Simulation summary

| Crystal | Space group | Theory | Result | lab value |
|---|---|---|---|---|
| MnNbO4 | P21/c, monoclinic | r²SCAN | largest atomic moment 3.17 μB; magnetisation 0.00 T; lead of parallel spins over the best other order -27.3 meV per magnetic atom | - |
| Mn(BF4)F | I-4, tetragonal | r²SCAN+U+rVV10 | largest atomic moment 4.13 μB; magnetisation 0.00 T; lead of parallel spins over the best other order -10.5 meV per magnetic atom | - |
| GdIr5 | P6/mmm | r²SCAN | largest atomic moment 7.03 μB; magnetisation 0.77 T; size of the spin polarisation at Fermi level 7 %; lead of parallel spins over the best other order 1 meV per magnetic atom | - |
| CuVCl3 | P-6c2, hexagonal | r²SCAN+rVV10 | largest atomic moment 2.36 μB; magnetisation 0.00 T; lead of parallel spins over the best other order -153 meV per magnetic atom | - |
| Rh2MoO6 | P42/mnm, tetragonal | PBE | largest atomic moment 0.10 μB; magnetisation 0.03 T; size of the spin polarisation at Fermi level 12 %; lead of parallel spins over the best other order 3 meV per magnetic atom | - |
| VO2 | Pbcn, orthorhombic | r²SCAN | largest atomic moment 0.87 μB; magnetisation 0.40 T; size of the spin polarisation at Fermi level 100 %; lead of parallel spins over the best other order 24 meV per magnetic atom | - |
| MnCrO4 | P21/c, monoclinic | r²SCAN+U | largest atomic moment 2.66 μB; magnetisation 1.04 T; lead of parallel spins over the best other order 3 meV per magnetic atom | Mn0.5Cr0.5O2 (alloy, orthorhombically distorted rutile, CaCl2 type, Pnnm): saturation moment per atom 0.107 μB |
| pyrolusite (MnO2) | - | r²SCANh | largest atomic moment 2.47 μB; magnetisation 0.00 T; lead of parallel spins over the best other order -39 meV per magnetic atom | ordered moment 2.34 μB (for Mn) |
| Sr2NiSbO6 | R-3, rhombohedral | r²SCAN | largest atomic moment 1.01 μB; magnetisation 0.10 T; size of the spin polarisation at Fermi level 100 %; lead of parallel spins over the best other order 20 meV per magnetic atom | - |
| CrMoO4 | P-421m, tetragonal | r²SCAN+U | largest atomic moment 2.44 μB; magnetisation 0.73 T; lead of parallel spins over the best other order 12 meV per magnetic atom | - |
| RbMn2P2H | I4mm | r²SCAN | largest atomic moment 3.71 μB; magnetisation 0.00 T; lead of parallel spins over the best other order -510 meV per magnetic atom | - |
| Lu2FeGa6 | Fm-3m, cubic | PBE | largest atomic moment 1.55 μB; magnetisation 0.00 T; size of the spin polarisation at Fermi level 0.0 %; lead of parallel spins over the best other order -6 meV per magnetic atom | - |
| Li2FeSiO4 | Pmn21, orthorhombic | r²SCAN+U | largest atomic moment 3.34 μB; magnetisation 0.00 T; lead of parallel spins over the best other order -4 meV per magnetic atom | - |
| PdSnF6 | R-3, rhombohedral | r²SCAN | largest atomic moment 1.46 μB; magnetisation 0.00 T; lead of parallel spins over the best other order -5 meV per magnetic atom | - |
| RbCrTi3O8 | Cm, monoclinic | r²SCAN+rVV10 | largest atomic moment 2.34 μB; magnetisation 0.00 T; lead of parallel spins over the best other order -2 meV per magnetic atom | - |
| Cr3F7 | P-1 | r²SCAN+U | largest atomic moment 2.92 μB; magnetisation 0.00 T; lead of parallel spins over the best other order -78 meV per magnetic atom | - |